Q: What does PBE+U give for C₂EuRe in Cmcm?
A: The E_form is 0.11 eV/atom.

Task: estimate the rev-vdW-DF2 result for GeSb₂Si in R3m.
Answer: E_form 0.27 eV/atom

Task: estimate the DFT (LDA) result for NiPS₃ in C2/m.
Answer: largest atomic spin magnetic moment 0.983 μB
As measured, NiPS3 (C2/m) has an ordered moment of 1.05 μB (monoclinic layered honeycomb, for Ni, quoted from earlier experiment).

Task: estimate the DFT-PBEsol result for a sheet of GeS.
Answer: ionization energy 4.52 eV

Q: What does MACE-MPA-0+D3(BJ) (machine-learned potential) give for Ag2S in P212121?
A: The mean atomic volume is 18.0 Å³ per atom.
As measured, Ag2S (P21/c) has a volume of 18.90 Å³/atom (diffraction).

Task: estimate the r2SCAN+rVV10 result for MoNbSSe₃ in P3m1 (remark: doubtful: it includes the strain energy of another functional's geometry).
Answer: E_form -0.90 eV/atom

Q: What does PET-OMat-S (machine-learned potential) give for WMoN2 in P-3m1?
A: The E_form is -0.38 eV/atom.

Task: estimate the DFT-PBEsol result for TiNbGeSi3 in C2.
Answer: shortest center-to-vertex distance in the Si coordination polyhedron 2.539 angstrom and distance from Si to its farthest first-shell neighbor 3.278 angstrom

Task: estimate the PET-OMAD-S+D3(BJ) (machine-learned potential) result for chalcopyrite AgAlSe₂ (-4.5% (100) biaxial strain, out-of-plane dimension fixed) (remark: without LO-TO splitting).
Answer: highest phonon wavenumber at q = 0 (without LO–TO splitting) 414 cm⁻¹

Task: estimate the PBE+D3(BJ) result for Fe4AsPCl2 in P4mm (spins alternating (100) planes).
Answer: crystal density 4.934 g/cm3 and mean nearest-neighbour distance 2.247 angstrom

Q: What does PBE0 give for defect chalcopyrite CdIn₂Se₄ (+3.6% equibiaxial strain in (100))?
A: The computed Eg is 2.17 eV.
Experimentally, unstrained CdIn2Se4 (β, I-4) has a band gap of 1.3 eV (indirect, absorption edge).

Task: estimate the DFT-PBEsol result for Co₃Cu₃Pt₂ in P4̄m2 (uniaxial strain ∥ [001]: +2.25%).
Answer: density of states N(E) averaged over approximately EF ± 0.2 eV 1.065 states/eV per atom, spin polarization P close to the Fermi level -62.80 %, largest atomic spin magnetic moment 1.756 μB, strain energy Es 2.461 meV/atom and axial stress under uniaxial loading (tensile positive) 3.377 GPa

Task: estimate the PET-OMAD-S (machine-learned potential) result for CsKMgSe2 in P-4m2.
Answer: mean atomic volume 33.4 Å³ per atom

Task: estimate the HSE06@PBE result for As₂MgNa₂Zn in P4̄m2 (-1% equibiaxial strain in (001)).
Answer: computed Eg 1.34 eV

Task: estimate the PET-OMat-S (machine-learned potential) result for C₃MoSi₂ in P3m1 (+1% equibiaxial strain in (0001)).
Answer: strain energy Es 3.055 meV/atom and avg. in-plane stress (+ = tension) 4.036 GPa

Task: estimate the optB86b-vdW result for Ga₄SSeTe₂ in P3m1.
Answer: E_form -0.44 eV/atom

Q: What does DFT-PBEsol give for Mn₂O₆SnZr in R3?
A: The effective mass of electrons is 0.39 m0.

Q: What does DFT-PBEsol give for S₂ScTl in P6₃/mmc (+2% equibiaxial strain in (0001))?
A: The strain energy Es is 5.750 meV/atom and the avg. in-plane stress (+ = tension) is 2.019 GPa.

Task: estimate the MACE-MPA-0 (machine-learned potential) result for Co₂Si₂Y in I4/mmm.
Answer: E_form -0.83 eV/atom

Q: What does DFT-PBE give for Ni?
A: The mean atomic volume is 10.9 Å³ per atom.
In experiments on it, the volume is 10.94 Å³/atom (293 K, diffraction).

Task: estimate the DFT-PBE result for BaO₂Sr in R3̄m (-4.5% equibiaxial strain in (0001)) (remark: doubtful).
Answer: harmonic mean of the directional hole effective masses 1.051 m0

Q: What does rev-vdW-DF2 give for PbS₂Zn in R3̄m (-1.5% equibiaxial strain in (0001))?
A: The a is 3.866 angstrom, the length of lattice vector c is 46.65 angstrom, the crystal density is 5.555 g/cm3, the mean nearest-neighbour distance is 2.493 angstrom, the shortest center-to-vertex distance in the Pb coordination polyhedron is 2.678 angstrom and the distance from Pb to its farthest first-shell neighbor is 2.678 angstrom.

Q: What does PET-OMat-S (machine-learned potential) give for NTaTi in Cmmm (remark: without LO-TO splitting)?
A: The highest phonon wavenumber at q = 0 (without LO–TO splitting) is 685 cm⁻¹.

Task: estimate the PBE0 result for MoS₄W in P6̄m2 (+3% equibiaxial strain in (0001)).
Answer: computed Eg 1.50 eV
Experiment gives unstrained MoS4W (alloy, P63/mmc) a band gap of 1.4 eV (photoluminescence at ambient conditions).